Simulation summary

| Crystal | Space group | System | experiment | Theory | Cell volume per atom [A^3/atom] |
|---|---|---|---|---|---|
| Ir | - | +1.6% strain applied along the [110] axis | unstrained Ir (Fm-3m): volume 14.15 Å³/atom (diffraction) | DFT (PBEsol) | 14 |
| ordered La₃As₀.₅P₁.₅ | Cm | - | - | hybrid DFT (HSE06) | 32 |
| HfTi₂IrAu₂Al₃ | Amm2 | - | - | TM | 17 |
| Ge₃Si₁₁ | R3m | +0.8% strain applied along the [1-100] axis | - | hybrid DFT (HSE06) | 21 |
| Nb₅Cr | Cmmm | 20 GPa | - | PET-OMat-S (machine-learned potential) | 16 |
| LaLuV2O8 | I-4m2 | - | - | DFT (PBEsol) | 14 |
| InZn₂Sn | Fm-3m | - | - | DFT (PBEsol) | 21 |
| BeZnS₂ | P-4m2 | -1.5% biaxial strain parallel to (001) | - | DFT (r2SCAN) | 17 |
| Hg2Te2Se3S | Cm | +1.5% biaxial strain in the (001) plane | - | HSE06+D3(BJ) | 26 |
| VPd₂Ni | P4/mmm | - | - | SevenNet-l3i5 (machine-learned potential) | 14 |
| Au₃Ag | Pmm2 | 4.5 GPa | - | r2SCAN+SOC | 17 |
| Sn₂SiS₃Se₃ | P3m1 | - | - | HSE06+D3(BJ) | 22 |
| Ca₂PtO₄ | Cmmm | - | - | DFT (PBEsol) | 14 |
| ZrNiCuSi2 | I-4m2 | - | - | r2SCAN+rVV10 | 14 |
| BaSrAuBi | F-43m | - | - | TM | 33 |
| MoNiSi₂ | P4/nmm | - | - | DFT-LDA | 13 |
| AgCd₂GaTe₄ | Pmn2₁ | - | - | HISS | 33 |
| PdPt₂As₂ | R-3m | - | - | DFT (r2SCAN) | 17 |
| ZnIn2S2Se2 | P1 | at 4 GPa | - | DFT (r2SCAN) | 24 |
| GeSi₈C | R3m | - | - | DFT (r2SCAN) | 18 |
| ordered AsSeI₀.₅Br₀.₅ | Pm | - | - | rVV10 | 29 |
| WAl | Fd-3m | - | - | DFT (PBEsol) | 15 |
| PtNi3Al4 | Im-3m | - | - | rMS-RPBEl | 13 |
| TiAuNiAl | F-43m | - | - | r2SCAN+rVV10 | 14 |